{"compound": "plutonium dodecaboride", "space_group": "Fm3̄m", "method": "LDA", "remark": "doubtful: it includes the strain energy of another functional's geometry", "formation enthalpy [eV atom⁻¹]": -0.3}
{"compound": "Au4CuInSn6", "space_group": "R3", "method": "PBEsol+D3(BJ)", "DOS near EF (about ±0.4 eV) [states/eV per atom]": 0.393}
{"compound": "BaAuSn₃ (100) surface", "space_group": "I4mm", "system": "t_film = 5.0 Å", "method": "r2SCAN", "workfunction [eV]": 4.0}
{"compound": "VNi₃ (100) surface", "space_group": "Pmmn", "system": "t_film = 8.1 Å", "method": "r2SCAN", "calculated band gap Eg [eV]": 0.0}
{"compound": "Zr2TiGa2", "space_group": "C2/m", "system": "Ta substituting for Ti, 1 in 7", "method": "PBEsol", "energy of substitution [eV]": 0.5}
{"compound": "HfTa₃Pt₄Si₄", "space_group": "Pm", "method": "r2SCAN", "cell volume per atom [Å^3/atom]": 15}
{"compound": "Ca₄Ni₃Bi₈", "space_group": "P4̄m2", "system": "neutral vacant Ni site (site 3 of 3), 30-site supercell, all Δμ = 0 relative to the elemental phases", "method": "r2SCAN", "energy of formation [eV]": 0.3}
{"compound": "Ca2Rh4Sn3Sb", "space_group": "C222", "system": "Ga substituting for Sn (4-fold site), 1 in 9", "method": "PBEsol", "energy of substitution [eV]": -0.2}
{"compound": "Pt₃In (100) surface", "space_group": "I4/mmm", "system": "t_film = 6.1 Å", "method": "r²SCAN+SOC", "workfunction [eV]": 5.0}
{"compound": "1T-palladium ditelluride", "system": "I dopant on a Te site, x_I = 5.56%", "method": "r²SCAN+SOC", "DOS near EF (about ±0.4 eV) [states/eV per atom]": 0.481}
{"compound": "Co11Pd3", "space_group": "P3m1", "method": "v2-sregTM", "DOS near EF (about ±0.4 eV) [states/eV per atom]": 0.835, "spin polarisation in the vicinity of the Fermi level [%]": -62.16, "maximum atom-resolved spin moment [μB]": 1.805}
{"compound": "La₂PbI₂", "space_group": "R3̄m", "system": "two-dimensional structure, 2-layer slab", "method": "HSE06+D3", "E_vac − E_CBM [eV]": 4.0}
{"compound": "Ti₃Co₂Ga₃ (101̄0) surface", "space_group": "P6̄2m", "system": "t_film = 5.7 Å", "method": "HSE06", "calculated band gap Eg [eV]": 0.0}
{"compound": "cobalt antimonate", "space_group": "P3̄1m", "experiment": "CoSb2O6 (P42/mnm): optical gap 1.82 eV (powder, UV-visible spectroscopy)", "method": "HSE06", "remark": "not the ground state", "calculated band gap Eg [eV]": 3.0}
{"compound": "In₄AlAs₄Sb", "space_group": "I4̄m2", "system": "Ga dopant on an Al site, 1 in every 5 substituted", "method": "mBEEF", "remark": "doubtful: it includes the strain energy of another functional's geometry", "energy of substitution [eV]": 0.5}
{"compound": "ordered MoS₀.₅Te₁.₅", "space_group": "P6̄m2", "system": "neutral native S interstitial, 48-site supercell, all Δμ = 0 relative to the elemental phases", "method": "rVV10", "remark": "doubtful: the cells may differ in a second way, such as a distortion that only some of them made, so their differences needn't come from the stated change", "energy of formation [eV]": 1.6}
{"compound": "hafnon (hafnium silicate)", "system": "Na dopant on a Hf site, x_Na = 25%", "method": "PBEsol", "M_tot per cell [μB]": 3, "maximum atom-resolved spin moment [μB]": 0.394}
{"compound": "Ga₃AlP₂As₂", "space_group": "Fmm2", "system": "neutral vacant Ga site (site 1 of 2), 32 atoms per supercell", "method": "optB88-vdW", "calculated max. energy gap near EF [eV]": 0.997, "calculated electronic gap between occupied and empty levels [eV]": 0.000}
{"compound": "Zr₅TiN₆", "space_group": "P3̄m1", "system": "neutral native N interstitial, 36-site supercell, all Δμ = 0 relative to the elemental phases", "method": "LDA", "remark": "doubtful: it includes the strain energy of another functional's geometry", "energy of formation [eV]": 1.8}
{"compound": "Hf₂PtSe₃Te₃", "system": "neutral vacant Te site (site 1 of 3) in a sheet, 27-site supercell, all Δμ = 0 relative to the elemental phases", "method": "LDA", "remark": "doubtful: it includes the strain energy of another functional's geometry", "energy of formation [eV]": 1.2}
{"compound": "molybdenum diarsenide (010) surface", "space_group": "C2/m", "system": "t_film = 8.2 Å", "method": "r2SCAN", "surface energy σ [J/m2]": 1.5}
{"compound": "Ca₂PbI₆", "space_group": "P3̄1m", "system": "two-dimensional structure, 2-layer slab", "method": "HSE06+D3", "calculated direct gap Eg,dir [eV]": 4.236, "hole effective mass (harmonic mean over directions) [m_e]": 3.155}
{"compound": "HgZn₄S₃Te₂", "space_group": "Cm", "method": "r2SCAN", "hole effective mass (harmonic mean over directions) [m_e]": 0.266}
{"compound": "Zr₂Ir₂FeCo", "space_group": "C2/m", "method": "r2SCAN", "volumetric mass density [g/cm3]": 12.00, "mean nearest-neighbour distance [angstrom]": 2.618, "Co–neighbour distance averaged over the 6 closest atoms [angstrom]": 2.527, "Fe–neighbour distance averaged over the 6 closest atoms [angstrom]": 2.505}